Formula	Space group	Case	observed	Functional	Atomic volume [Å^3/atom]
ζ-V2O5	C2/m	-	V2O5 (Pmmn): volume = 12.65 Å³/atom (diffraction)	r2SCANh	12
S8Sc3Y4	C2/m	-	-	r2SCAN	21
C9Cs2Zr9	P4/nmm	no spin	-	r2SCAN+rVV10	22
Cs2Li5SbTe2	I4/mmm	-	-	HSE06+D3	25
GeSiTe3	P-31m	-	-	r2SCAN+rVV10	29
C49 TiSi2	Cmcm	-	TiSi2 (Fddd): volume = 14.14 Å³/atom (diffraction)	HSEsol	14
Mg15O48OsTi16	R3	-	-	r2SCAN	10
luzonite-type As4GaIn3	P-43m	-	-	HSE06	27